First-principles data

PET-OMat-S (machine-learned potential) run on NiZn3 (Pm-3m) finished: Voigt–Reuss–Hill shear modulus = 33.82 GPa, isotropic Young's modulus in the Voigt–Reuss–Hill (VRH) scheme = 92.10 GPa, C11 = 127.2 GPa, C12 = 103.0 GPa, C44 = 65.26 GPa, VRH Poisson's ratio = 0.362
DFT-PBEsol run on clinoenstatite-type magnesium metagermanate finished: lattice parameter along the a axis = 9.604 Å, unit-cell parameter b = 8.935 Å, lattice parameter c = 5.172 Å, density ρ = 4.415 g/cc, lattice angle β of the conventional cell = 100.7 degrees [measured: a = 9.604, b = 8.937, c = 5.16 Å (298 K, X-ray powder diffraction, on the paper's own axes); MgGeO3 (ilmenite, R-3): density 4.97 g/cm³]
rigid-ion Morse (force field) run on ZnMg₆O₇ (C2/m), +1% biaxial strain in the (100) plane, other dimensions held finished: elastic strain energy = 2.390 meV/atom, ⟨σ_∥⟩ (tension positive) = 3.931 GPa
rev-vdW-DF2 run on SiH (P3̄m1), -3% biaxial strain in the (0001) plane, other dimensions held finished: elastic strain energy = 14.31 meV/atom, ⟨σ_∥⟩ (tension positive) = -4.839 GPa
DFT (LDA) run on TiSiC₂ (P3m1), -2.4% uniaxial strain along [1-100] finished: theoretical smallest valence-to-conduction band gap at the same k-point = 0.855 eV
DFT (r2SCAN) run on cubic strontium disilicide finished: atomic volume = 23.4 Å³ per atom [measured: volume 23.26 Å³/atom (diffraction)]
DFT-PBE run on CoFe₃ (R3̄m), -0.5% uniaxial strain along [11-20] finished: avg. Fermi velocity v_F = 2.538 10⁵ m/s, largest on-site spin moment = 1.677 Bohr magnetons, axial stress under uniaxial loading (tensile positive) = -1.329 GPa
PBEsol+D3 run on ordered ZnS₀.₅Se₀.₅ (P3m1), +1.5% biaxial strain in the (0001) plane finished: effective mass of electrons = 0.14 m0
DFT (r2SCAN) run on Ta₂LiCsO₆ (Fm3̄m) (remark: doubtful: it includes the strain energy of another functional's geometry) finished: ΔH_f = -2.69 eV per atom
DFT (r2SCAN) run on rocksalt magnesium selenide, +1.5% uniaxial strain along [110] finished: elastic strain energy = 1.591 meV/atom, axial stress under uniaxial loading (tensile positive) = 1.641 GPa
DFT-PBE run on Bi₂ScLiO₇ (C2) finished: Voigt–Reuss–Hill shear modulus = 35.06 GPa, isotropic Young's modulus in the Voigt–Reuss–Hill (VRH) scheme = 91.57 GPa, VRH Poisson's ratio = 0.306, longitudinal wave velocity of the polycrystalline aggregate = 4.463 km/s, polycrystalline shear wave velocity = 2.361 km/s
DFT-PBE run on Fe2Pt2Pd3 (I4/mmm) finished: ΔH_f = -0.08 eV per atom